BNi2Pd in Cmcm, +0.5% biaxial strain in the (001) plane
functional: r²SCAN
D(E) averaged from about 0.2 eV below to about 0.2 eV above E_F: 0.601 states/eV per atom
strain energy: 0.349 meV/atom
mean in-plane stress σ_∥ (positive = tensile): 1.009 GPa

CoFe3Hf4 in Pmmm
functional: r²SCAN
D(E) averaged from about 0.2 eV below to about 0.2 eV above E_F: 0.439 states/eV per atom
spin polarisation near the Fermi level: 55.80 %
maximum atom-resolved spin moment: 1.200 Bohr magnetons

Ge2NpRh2 in I4/mmm
functional: BEEF-vdW
remark: doubtful: the cell isn't fully relaxed
D(E) averaged from about 0.2 eV below to about 0.2 eV above E_F: 2.521 states/eV per atom
spin polarisation near the Fermi level: 81.56 %
maximum atom-resolved spin moment: 4.002 Bohr magnetons

MgCu2-type Fe2Zr
functional: WC
D(E) averaged from about 0.2 eV below to about 0.2 eV above E_F: 0.770 states/eV per atom
spin polarisation near the Fermi level: -12.42 %
maximum atom-resolved spin moment: 1.919 Bohr magnetons
experiment: ordered moment 2.11 μB (for Fe, leaving out a diffuse negative magnetisation, at 4.2 K, by polarised neutron diffraction, on a single crystal)

Mg2TiAl in P4/mmm
functional: GGA-PBEsol
D(E) averaged from about 0.2 eV below to about 0.2 eV above E_F: 0.584 states/eV per atom
mean Fermi velocity ⟨v_F⟩: 3.743 10⁵ m/s
VRH shear modulus G: 47.08 GPa
isotropic Young's modulus in the Voigt–Reuss–Hill (VRH) scheme: 116.2 GPa
single-crystal elastic constant C11: 105.2 GPa
single-crystal elastic constant C12: 72.03 GPa

C4GeSi4Sn in Cm
functional: GGA-PBEsol
D(E) averaged from about 0.2 eV below to about 0.2 eV above E_F: 0.092 states/eV per atom

GePdPtSi in Pm, -2% uniaxial strain along [001]
functional: rSCAN
D(E) averaged from about 0.2 eV below to about 0.2 eV above E_F: 0.236 states/eV per atom

AgBaMg2Si in I4mm, +3% biaxial strain in the (001) plane
functional: GGA-PBEsol
remark: doubtful: the average over energy may be far from the value at the Fermi level itself, and can even change the other way
D(E) averaged from about 0.2 eV below to about 0.2 eV above E_F: 0.451 states/eV per atom

RuYZn4 in F-43m
functional: HISS+SOC
D(E) averaged from about 0.2 eV below to about 0.2 eV above E_F: 0.269 states/eV per atom

Ti2W3 in R-3m
functional: GGA-PBEsol
D(E) averaged from about 0.2 eV below to about 0.2 eV above E_F: 1.134 states/eV per atom

MnFe3Co3 in Fmm2, +2.4% uniaxial strain along [010], other dimensions held
functional: HSE
D(E) averaged from about 0.2 eV below to about 0.2 eV above E_F: 0.308 states/eV per atom
spin polarisation near the Fermi level: -23.49 %
maximum atom-resolved spin moment: 3.821 Bohr magnetons

AgAl2Cu2Rh3 in Pmmm
functional: r2SCAN+rVV10
D(E) averaged from about 0.2 eV below to about 0.2 eV above E_F: 0.374 states/eV per atom

AuCd-type NbPt
functional: HSE
D(E) averaged from about 0.2 eV below to about 0.2 eV above E_F: 0.568 states/eV per atom
mean Fermi velocity ⟨v_F⟩: 6.162 10⁵ m/s

CaFe4LaSi4 in P4/mmm, on the lattice of CaLaFe4Ge4
functional: MS-PBEl
D(E) averaged from about 0.2 eV below to about 0.2 eV above E_F: 0.888 states/eV per atom

Zr5TaGe4 in P4/m
functional: r²SCAN
remark: doubtful: the k-mesh, or the interpolation on it, may be too coarse
D(E) averaged from about 0.2 eV below to about 0.2 eV above E_F: 0.637 states/eV per atom

Fe5NiPt4 in Pmmm
functional: r²SCAN
D(E) averaged from about 0.2 eV below to about 0.2 eV above E_F: 0.593 states/eV per atom
spin polarisation near the Fermi level: -56.60 %
maximum atom-resolved spin moment: 3.302 Bohr magnetons

S6VW2 in Cm
functional: r2SCAN+D3(BJ)
remark: doubtful: the average over energy may be far from the value at the Fermi level itself, and can even change the other way
D(E) averaged from about 0.2 eV below to about 0.2 eV above E_F: 0.344 states/eV per atom

HfV2NiSi2 in R-3m
functional: r²SCAN
D(E) averaged from about 0.2 eV below to about 0.2 eV above E_F: 0.774 states/eV per atom

YbPdAs in P-62m, at 4 GPa
functional: r²SCAN
remark: doubtful: the pseudopotential, basis or grid may have caused an error
D(E) averaged from about 0.2 eV below to about 0.2 eV above E_F: 0.474 states/eV per atom

C5CrHfTi3 in R3m, -2.25% biaxial strain in the (0001) plane
functional: revTPSS
D(E) averaged from about 0.2 eV below to about 0.2 eV above E_F: 0.274 states/eV per atom

ReSe3TeV in Pm, -2% biaxial strain in the (001) plane
functional: vdW-DF
D(E) averaged from about 0.2 eV below to about 0.2 eV above E_F: 0.374 states/eV per atom

La4MgZn2 in R-3m, on the lattice of La4Zn2Al
functional: GGA-PBEsol
D(E) averaged from about 0.2 eV below to about 0.2 eV above E_F: 1.157 states/eV per atom

C2Mo4PSi in P-6m2
functional: SCAN+rVV10
D(E) averaged from about 0.2 eV below to about 0.2 eV above E_F: 0.599 states/eV per atom

Ca2NiN2 in C2/m
functional: DFT-LDA
D(E) averaged from about 0.2 eV below to about 0.2 eV above E_F: 0.436 states/eV per atom

AsPY2 in P4/mmm
functional: r2SCAN+rVV10
D(E) averaged from about 0.2 eV below to about 0.2 eV above E_F: 0.066 states/eV per atom

Ga3SnSr2Zn4 in P-4m2, +2.4% biaxial strain in the (110) plane, other dimensions held
functional: optPBE-vdW
D(E) averaged from about 0.2 eV below to about 0.2 eV above E_F: 0.371 states/eV per atom

In2Te in Cmcm, at 4 GPa
functional: r2SCAN+D3(BJ)
D(E) averaged from about 0.2 eV below to about 0.2 eV above E_F: 0.337 states/eV per atom

Ag2AuPt in R-3m, -1.2% uniaxial strain along [0001]
functional: GGA-PBEsol
D(E) averaged from about 0.2 eV below to about 0.2 eV above E_F: 0.341 states/eV per atom
mean Fermi velocity ⟨v_F⟩: 9.500 10⁵ m/s
σ (uniaxial, tension positive): -2.128 GPa

Ba2BiN6Sc in P4/mmm, +2.4% uniaxial strain along [110], other dimensions held
functional: AM05
D(E) averaged from about 0.2 eV below to about 0.2 eV above E_F: 1.099 states/eV per atom

K2TiN2 in P-3m1, -2.4% biaxial strain in the (0001) plane
functional: GGA-PBEsol
D(E) averaged from about 0.2 eV below to about 0.2 eV above E_F: 0.408 states/eV per atom
strain energy: 12.40 meV/atom
mean in-plane stress σ_∥ (positive = tensile): -4.801 GPa

AgCSc2Sn in P4/mmm
functional: r²SCAN
D(E) averaged from about 0.2 eV below to about 0.2 eV above E_F: 0.360 states/eV per atom

Cl6IrLiTl in P312
functional: MVS
D(E) averaged from about 0.2 eV below to about 0.2 eV above E_F: 0.393 states/eV per atom